Q: What does PBEsol+DMFT give for L12 AuNi$_{3}$?
A: The calculated energy gap is 0.00 eV.

Task: estimate the r2SCAN result for rhombohedral CdZn$_{3}$S$_{2}$Se$_{2}$ in R3m.
Answer: calculated energy gap 1.27 eV

Task: estimate the evGW0@r2SCAN result for orthorhombic In$_{4}$GaP$_{4}$Sb in Imm2 (at p = 6 GPa).
Answer: calculated energy gap 1.25 eV

Task: estimate the HSE06 result for trigonal HgGeS in P3m1 (+1.2% (0001) biaxial strain).
Answer: calculated energy gap 0.90 eV

Task: estimate the revTPSS result for CuCdAlS3 in Cm (+2% biaxial strain in the (001) plane, other dimensions held).
Answer: calculated energy gap 0.64 eV

Task: estimate the DSH result for orthorhombic ScGaAl$_{2}$N$_{4}$ in Pmm2 (+3% (001) biaxial strain).
Answer: calculated energy gap 4.37 eV

Task: estimate the HSE06 result for tetragonal KMgAgTe$_{2}$ in I$\bar{4}$m2.
Answer: calculated energy gap 2.23 eV

Task: estimate the PBEsol result for rhombohedral Mn$_{2}$Nb$_{5}$ in R$\bar{3}$m.
Answer: calculated energy gap 0.00 eV

Task: estimate the PBEsol result for orthorhombic BaCu$_{4}$As$_{2}$ in Cmmm (at the lattice parameters of BaCu$_{4}$P$_{2}$).
Answer: calculated energy gap 0.00 eV

Q: What does LDA (VWN) give for ScAgTe2 in P-3m1 (remark: doubtful: the gap is so narrow that the bands may be crossed or inverted)?
A: The calculated energy gap is 0.04 eV.

Q: What does rSCAN give for orthorhombic Ga$_{2}$BP$_{3}$ in Cmc2$_{1}$ (uniaxial strain ∥ [010]: +0.75%)?
A: The calculated energy gap is 1.34 eV.

Q: What does HSE06 give for monoclinic In$_{2}$B$_{5}$N$_{4}$As$_{3}$ in Cm?
A: The calculated energy gap is 0.00 eV.

Task: estimate the r2SCAN-L result for rock-salt TaC in Fm-3m (+2.25% shear strain between [001] and [110]).
Answer: calculated energy gap 0.00 eV

Q: What does r2SCAN+SOC give for orthorhombic In$_{3}$GaN$_{3}$Sb in Pmm2?
A: The calculated energy gap is 0.00 eV.

Q: What does r2SCAN0 give for tetragonal Ba$_{5}$Se$_{4}$Te in I4/m?
A: The calculated energy gap is 3.58 eV.

Q: What does PBEsol give for ZnPtNi2N in P4/mmm?
A: The calculated energy gap is 0.00 eV.

Q: What does HSE06 give for orthorhombic W$_{3}$TaRh$_{2}$ in Fmm2?
A: The calculated energy gap is 0.00 eV.

Q: What does SG4 give for rhombohedral Hg$_{2}$Zn$_{3}$S$_{2}$Te$_{3}$ in R3m (+4.5% shear, axes [1$\bar{1}$00] and [11$\bar{2}$0])?
A: The calculated energy gap is 0.00 eV.

Task: estimate the r2SCAN result for hexagonal Mo$_{2}$SnN in P6$_{3}$/mmc.
Answer: calculated energy gap 0.00 eV

Q: What does rev-vdW-DF2 give for rhombohedral SnZnSe$_{2}$ in R3m (at the lattice parameters of SnZnS$_{2}$)?
A: The calculated energy gap is 0.33 eV.

Q: What does vdW-DF3-opt1 give for RbIF2 in P63/mmc?
A: The calculated energy gap is 1.83 eV.

Q: What does HSE06 give for tetragonal Ir$_{3}$In in I4/mmm?
A: The calculated energy gap is 0.00 eV.

Task: estimate the HSE06 result for rhombohedral CdHfO$_{3}$ (cadmium hafnate) in R3c.
Answer: calculated energy gap 4.06 eV

Task: estimate the HSE06 result for hexagonal HfTiB$_{4}$ in P6/mmm.
Answer: calculated energy gap 0.00 eV

Q: What does r2SCAN give for orthorhombic Rb$_{4}$HCl$_{3}$ in Cmmm (at p = 2 GPa)?
A: The calculated energy gap is 4.42 eV.

Task: estimate the HSE03 result for Ba2GaAl7 in P-4m2.
Answer: calculated energy gap 0.00 eV

Q: What does SCAN+rVV10 give for trigonal TlCdRhCl$_{6}$ in P312 (-1% (10$\bar{1}$0) biaxial strain)?
A: The calculated energy gap is 2.01 eV.

Q: What does HSE06 give for trigonal TiWCrC$_{3}$ in P3m1 (at the lattice parameters of TiWTaC$_{3}$)?
A: The calculated energy gap is 0.00 eV.

Q: What does evGW@r2SCAN give for MgGeO3 in R32 (on the lattice of MgSiO3)?
A: The calculated energy gap is 7.80 eV.
In experiments on unstrained MgGeO3 (Pbca), the optical gap is 5.68 eV (polycrystal, 295 K, diffuse reflectance).

Task: estimate the HSE06 result for tetragonal LaScP$_{2}$ in P4/mmm.
Answer: calculated energy gap 0.00 eV

Task: estimate the r2SCAN+D3(BJ) result for triclinic Al$_{2}$SeSBr$_{2}$ in P$\bar{1}$ (at the lattice parameters of Al$_{2}$SeSCl$_{2}$).
Answer: calculated energy gap 3.58 eV

Task: estimate the SCAN result for orthorhombic TiPdZn$_{2}$ in Pmmn.
Answer: calculated energy gap 0.00 eV